Calculated properties

compound	symmetry	case	experimental value	functional	remark	result
CuCo	P3̄m1	-	-	PBE	-	E_f 0.06 eV per atom
GaScAl2O6	Imm2	-	-	mBJ	-	average electron effective mass 0.89 mₑ
Al5P3Sb2	R3m	on the lattice of Al5P3As2	-	PBE	-	mean nearest-neighbor separation 2.366 Å; avg. NN distance at the Sb site (4 neighbors) 2.536 Å
high quartz (SiO₂)	-	+1.2% biaxial strain in the (0001) plane	unstrained SiO2 (P6222): volume = 13.23 Å³/atom (diffraction)	non-SCC DFTB (tight binding)	-	cell volume per atom 13.1 Å³/atom
ordered Hf₀.₂₅Zr₀.₇₅O₂	P4̄m2	+0.8% biaxial strain in the (001) plane	-	PW91	-	cell volume per atom 11.7 Å³/atom
Ga2TeSe	P-3m1	-	GaTe0.5Se0.5 (alloy, monoclinic, C2/m): band gap = 1.8 eV (nanostructure, photoluminescence)	PBE+D3(BJ)	-	calculated energy band gap 0.40 eV
ordered LiI₀.₅Br₀.₅	P4/mmm	-	-	GW (G0W0 from PBE)	-	calculated energy band gap 6.20 eV
GeSb₂Se₂Te₂	-	ultrathin sheet	-	HSEsol	doubtful	EA 5.57 eV
La2WO6	Ccce	-	-	PET-OMAD-S (machine-learned potential)	without LO-TO splitting	highest-frequency Γ mode without LO–TO splitting 896 cm^-1
Be₃Al	P6̄m2	-	-	PBEsol	-	DOS within ~0.2 eV of E_F 0.315 states/eV per atom; ⟨v_F⟩ 8.250 10⁵ m/s
CrMoN2	Pmm2	-	-	PBE	-	cell volume per atom 9.2 Å³/atom
ordered Sn₀.₂₅Ge₀.₂₅Si₀.₅O₂	Pmmm	+1.5% uniaxial strain along [010]	-	AM05	-	hole effective mass (harmonic mean over directions) 1.350 mₑ
BaNi₂Cr₂O₈	P1	-	-	PBE+U	-	max. atomic spin moment m_s 1.780 Bohr magnetons
Ca4CBr4	I4/mmm	-	-	PBE	doubtful: the gap is so narrow that the bands may be inverted	average electron effective mass 0.15 mₑ
zinc blende Si₀.₅Ge₀.₅	-	-	-	PBEsol	-	VRH shear modulus G 57.49 GPa; Young's modulus (Voigt–Reuss–Hill average) 139.5 GPa; total energy with respect to the P3m1 structure -0.70 meV per atom; ν_VRH 0.213; Vickers hardness (empirical model) 8.681 GPa
phoenicochroite (CrPb₂O₅)	-	+1.6% uniaxial strain along [100]	CrPb2O5 (C2/m): band gap = 2.2 eV (film, spectral photoconductivity)	r2SCAN	-	calculated energy band gap 2.01 eV